DFT results

r²SCAN gives Sc₂ZrAs₃ (I4/mmm) a formation enthalpy of -1.52 eV per atom.

GGA-PBEsol predicts that CoNi₇ (Fm3̄m) has a lowest zone-center optical phonon frequency (negative if imaginary) of 148.3 cm⁻¹.

r²SCAN predicts that CeNF (R-3m) (+3.6% shear strain between [1-100] and [0001]) (remark: doubtful) has a hole effective mass (harmonic mean over directions) of 1.423 m_e.

Measurements on Ba2MnReO6 (Fm-3m) find a saturation moment per atom of 0.391 μB. r²SCAN predicts that double perovskite Ba₂MnReO₆ has a net spin moment of 0.55 μB per atom.

r²SCAN predicts that BaIrPb (P4/nmm) (under 8 GPa pressure) has a reflectance (589 nm) of 51.14 %, a refractive index at 589 nm of 3.150, an extinction coefficient at 589 nm of 2.927 and a refractive index at 193 nm of 1.854.

HSE06+D3(BJ) gives HfZrTiTe₆ (Cm) (+1% uniaxial strain parallel to [010]) a calculated bandgap of 0.00 eV.

MS0 predicts that V₄WRu (P4/mmm) (remark: doubtful: it includes the strain energy of another functional's geometry) has a formation enthalpy of -0.29 eV per atom.

HSE06+D3(BJ) gives Ga₄Al₄TeSe₇ (P3m1) (-1.5% (0001) biaxial strain) a calculated bandgap of 1.12 eV.